Simulation summary

We ran r²SCAN+rVV10 on Cs₃BiPu₂Te₆ (C2/m) and found that its maximum spin moment within an atomic sphere is 4.97 μB. We ran r2SCAN on La₄FeRu₃As₄O₄ (P4̄m2) and found that its maximum spin moment within an atomic sphere is 2.70 μB. We ran r2SCAN on MgTiCoNi (F-43m) and found that its maximum spin moment within an atomic sphere is 1.38 μB. When NpGa₃ (Pm3̄m) is calculated with r2SCAN, the maximum spin moment within an atomic sphere is 3.49 μB. When it is measured, the ordered moment is 1.5 μB (for Np, Mössbauer spectroscopy). When NbMnAl2 (P4/mmm) is calculated with r2SCAN, the maximum spin moment within an atomic sphere is 3.62 μB. When RbCeHgSe3 (Cmcm) is calculated with r²SCAN+rVV10, the maximum spin moment within an atomic sphere is 1.02 μB, the splitting between spin-up and spin-down bands averaged over the top 1 eV of filled states is 0.000 eV, the average spin splitting in the lowest 1 eV of unoccupied states is 0.006 eV and the altermagnetic stabilisation energy, min E_other − min EAM is 0.0 meV per magnetic atom. We ran r²SCAN+U on FeF₂ (Pbcn) and found that its maximum spin moment within an atomic sphere is 3.47 μB, its splitting between spin-up and spin-down bands averaged over the top 1 eV of filled states is 0.015 eV, its average spin splitting in the lowest 1 eV of unoccupied states is 0.010 eV and its altermagnetic stabilisation energy, min E_other − min EAM is 4.1 meV per magnetic atom. Experiment gives FeF2 (P42/mnm) an ordered moment of 4 μB (for Fe, 23 K). We ran r2SCAN on Rb₂K₂OsO₄ (C2/m) and found that its maximum spin moment within an atomic sphere is 0.81 μB.